## Al2AsP (space group R3m), +1.5% equibiaxial strain in (0001)
DFT-r2SCAN results
V/N: 22 Å^3/atom

## O6SnSr2Zr (space group Pm)
DFT-r2SCAN results
remark: without LO-TO splitting
highest phonon wavenumber at q = 0 (without LO–TO splitting): 754 1/cm

## Ag3PO4 (space group P-3m1)
rVV10 results
V/N: 14 Å^3/atom
observed: Ag3PO4 (P-43n): volume 13.68 Å³/atom (diffraction)

## BiInNi (space group F-43m)
LAK results
DOS near EF (about ±0.4 eV): 0.431 states/eV per atom

## F6HgLiRb (space group P312)
DFT-HSE06 results
remark: doubtful: a missing or small moment may come from starting with too little spin, or none
lowest zone-center optical phonon frequency (negative if imaginary): -726.6 1/cm

## STa (space group P-6m2)
r2SCAN-L results
DOS near EF (about ±0.2 eV): 0.626 states/eV per atom
mean Fermi velocity ⟨vF⟩: 6.241 10⁵ m/s

## BeCd3Te4 (space group P-43m)
DFT-HSE06 results
calculated electronic band gap: 2.0 eV

## Rh2Ta (space group P2_1/m)
DFT-PBEsol results
V/N: 15 Å^3/atom